Computed values

1. MgCuO₂ (space group Cmme, orthorhombic), +1.5% [010] uniaxial strain: r2SCAN unit-cell parameter a 5.989 Å, unit-cell edge length b 8.347 Å, c 3.006 Å, mass density 5.297 g/cm3, avg. NN distance rNN 2.021 Å, longest center-to-vertex distance in the Cu coordination polyhedron 2.087 Å
2. RbMgBi (space group P4/nmm, tetragonal), -2.25% (110) biaxial strain: r2SCAN (remark: without LO-TO splitting) highest-frequency Γ mode without LO–TO splitting 249 cm-1
3. CaSbS₂Br (space group C2/m, monoclinic): TASK calculated lowest direct band-gap energy E_dir 2.415 eV
4. MgCdZn2S4 (space group P-42m), +1% biaxial strain in the (001) plane: PET-OMAD-S (machine-learned potential) strain-induced change in total energy 0.876 meV atom⁻¹, average in-plane normal stress (+ tensile, − compressive) 0.655 GPa
5. Cs2Mg2PAs (space group P4mm): PET-MAD-S 1.6 (machine-learned potential) shear modulus (VRH average) 18.67 GPa, modulus of elasticity (Hill average) 43.69 GPa, elastic stiffness c11 62.36 GPa, elastic stiffness c12 6.37 GPa, elastic stiffness c13 12.58 GPa, elastic stiffness c33 25.00 GPa
6. SiC₂N₄ (space group Pn3̄m, cubic), at p = 2 GPa: r²SCAN+D4 (remark: without LO-TO splitting) highest-frequency Γ mode without LO–TO splitting 2503 cm-1
7. indium (space group R3̄m, rhombohedral): BLYP V/N 39.6 Å^3/atom [experimental value: In (I4/mmm): volume = 26.02 Å³/atom (diffraction)]
8. alpha′-Ag₃In (space group Pm3̄m, cubic), -0.5% [111] uniaxial strain: LAK (remark: doubtful: the k-mesh, or the interpolation on it, may be too coarse) V/N 20.5 Å^3/atom [experimental value: unstrained Ag3In (Pm-3m): volume = 17.79 Å³/atom (diffraction)]
9. ordered K₀.₅Na₀.₅InSi (space group P4mm, tetragonal): r2SCAN ΔEf -0.02 eV/atom
10. Li₃Tl₂Br₅ (space group C2/m, monoclinic), +1% (001) biaxial strain: optB88-vdW calculated band gap 3.11 eV
11. Ca₃CdO₄ (space group Pm3̄m, cubic): MACE-MPA-0 (machine-learned potential) ΔEf -2.63 eV/atom
12. ordered Mg₀.₅Zn₀.₅SnO₃ (space group R3, rhombohedral): BEEF-vdW V/N 11.9 Å^3/atom
13. ordered Cs₀.₅Rb₀.₅CaSb (space group P4mm, tetragonal): PBEsol minimum optical phonon frequency ω_min at the Γ point (imaginary modes negative) 45.74 cm-1, ⟨ε∞⟩ 6.335, Tr(κL)/3 at 300 K 1.125 W m-1 K-1, κL perpendicular to c at 300 K 1.365 W m-1 K-1, c-axis lattice thermal conductivity at 300 K 0.646 W m-1 K-1, average κL at 300 K (isotopically pure) 1.141 W m-1 K-1
14. TiNbMoZn (space group P4mm, tetragonal): PBEsol ΔEf -0.15 eV/atom
15. Ca₃Zn₃BiSb₂H₃ (space group R3, rhombohedral): PBEsol (remark: without LO-TO splitting) highest-frequency Γ mode without LO–TO splitting 1345 cm-1
16. ordered In₀.₂₅Al₀.₇₅Sb (space group P3m1, trigonal), +3% biaxial strain parallel to (112̄0), zero out-of-plane strain: PBE0 calculated band gap 1.58 eV
17. Ta₂NbIr (space group Fm3̄m, cubic): rev-vdW-DF2 ΔEf -0.41 eV/atom
18. ordered In₀.₈Al₀.₂P₀.₂As₀.₈ (space group I4̄m2, tetragonal): PET-OMAD-S (machine-learned potential) V/N 26.5 Å^3/atom
19. magnesium selenide (space group F4̄3m, cubic), same cell size and shape as MgPo: HSE06 calculated band gap 2.23 eV [experimental value: unstrained MgSe (zinc blende, F-43m): band gap = 4.05 eV (300 K)]
20. Cd3Zn2S4Te (space group Imm2): optPBE-vdW ΔEf -0.70 eV/atom
21. ordered KNa₀.₅Li₀.₅S₀.₅Se₀.₅ (space group Pmm2, orthorhombic), -0.5% (100) biaxial strain: r²SCAN+D3(BJ) minimum optical phonon frequency ω_min at the Γ point (imaginary modes negative) 83.96 cm-1, ⟨ε∞⟩ 3.475, zero-frequency electronic refractive index (directional average) 1.864
22. KSrRhH₆ (space group F4̄3m, cubic): PET-OMAD-S (machine-learned potential) (remark: without LO-TO splitting) highest-frequency Γ mode without LO–TO splitting 1885 cm-1
23. Li₃ScBi₂ (space group P3̄m1, trigonal), same cell size and shape as Li₃TbBi₂: r2SCAN N(E) within ~0.2 eV of EF 0.122 states/eV per atom
24. ordered Sn₀.₅Ge₀.₂₅Si₀.₂₅ (space group C2, monoclinic), -1.2% [100] uniaxial strain: GFN1-xTB (tight binding) strain-induced change in total energy 0.906 meV atom⁻¹, uniaxial stress (tension positive) -0.886 GPa
25. YRu₂GeSi (space group I4mm, tetragonal): PET-OMat-S (machine-learned potential) ΔEf -0.77 eV/atom
26. PbBi2HfO6 (space group R3): r2SCAN (remark: without LO-TO splitting) highest-frequency Γ mode without LO–TO splitting 613 cm-1
27. Y₃CuAl₅ (space group P6̄2m, hexagonal): rSCAN ΔEf -0.56 eV/atom
28. Ga₃AlPN₃ (space group Pm, monoclinic), +1.6% [100] uniaxial strain: HISS calculated lowest direct band-gap energy E_dir 1.271 eV, strain-induced change in total energy 3.282 meV atom⁻¹, uniaxial stress (tension positive) 5.128 GPa
29. Ge4SSe7 (space group P3m1), on the lattice of Sn4SSe7: rVV10 avg. NN distance rNN 2.702 Å, average of the 6 shortest interatomic distances from the Ge site 2.708 Å
30. Cd2Zn2SeS3 (space group C2): PBEsol ΔEf -0.70 eV/atom
31. In₆P₃As₂Sb (space group P4̄m2, tetragonal): GFN1-xTB (tight binding) (remark: without LO-TO splitting) highest-frequency Γ mode without LO–TO splitting 338 cm-1
32. CdZnSe2 (space group Pmc21): r2SCAN (remark: without LO-TO splitting) highest-frequency Γ mode without LO–TO splitting 214 cm-1